* In3AlGa2N6 (P31m), +3% [0001] uniaxial strain: revPBE+D3(BJ) orientationally averaged effective hole mass (harmonic average) 0.220 mₑ
* InScAsI (P-6m2), at the lattice parameters of InGaAsI: rev-vdW-DF2 (remark: doubtful) D(E) averaged from about 0.2 eV below to about 0.2 eV above EF 0.207 states/eV per atom
* Ti5CN4 (R-3m), -1% biaxial strain parallel to (11-20): GFN1-xTB (tight binding) average volume per atom 9.2 A^3/atom
* ScGaO3 (R32): PBEsol me* 0.44 mₑ
* KSrCO3F (P-6m2): PBEsol average volume per atom 15.8 A^3/atom [experimental value: volume = 16.07 Å³/atom (293 K, diffraction)]
* Mn3SSe2 (C2/m), +4.5% biaxial strain parallel to (010): LAK maximum local spin moment 4.348 μB
* Fe7Co4Ni3 (P4mm), [110], [001] shear strain component = +1.5%: MACE-MPA-0 (machine-learned potential) elastic strain energy 1.072 meV/atom, tangential stress 1.951 GPa
* NbSe2, atomically thin sheet: optB88-vdW lowest optical phonon frequency at Γ (imaginary shown as negative) 121.0 cm-1
* Co9S8 (Fm-3m), -1.5% biaxial strain parallel to (110): r²SCAN D(E) averaged from about 0.4 eV below to about 0.4 eV above EF 0.397 states/eV per atom, elastic strain energy 5.376 meV/atom, half-trace of the in-plane stress tensor (compression negative) -4.229 GPa
* ordered Mg0.5Zn0.5O (P4/mmm), -2.25% biaxial strain parallel to (100): rigid-ion Morse (force field) elastic strain energy 11.11 meV/atom, half-trace of the in-plane stress tensor (compression negative) -8.785 GPa
* GeSiCSn (P3m1): rSCAN (remark: doubtful: it includes the strain energy of another functional's geometry) E_form 0.51 eV per atom
* MgCdPI (P3m1): PBEsol+D3(BJ) (remark: doubtful) orientationally averaged effective hole mass (harmonic average) 0.143 mₑ
* KBiO2 (R-3m): r²SCAN orientationally averaged effective hole mass (harmonic average) 2.321 mₑ
* Ba2ZrNbO6 (P4/mmm), -2.4% biaxial strain in the (100) plane, other dimensions held: PET-OMAD-S (machine-learned potential) elastic strain energy 22.55 meV/atom, half-trace of the in-plane stress tensor (compression negative) -11.37 GPa
* Mg2InGa3O8 (R-3m), -0.8% biaxial strain parallel to (0001): PBEsol out-of-plane strain normal to (0001) 0.508 %
* NiAs-type PtSn (P63/mmc): PBEsol D(E) averaged from about 0.2 eV below to about 0.2 eV above EF 0.366 states/eV per atom, average Fermi velocity 9.672 10⁵ m/s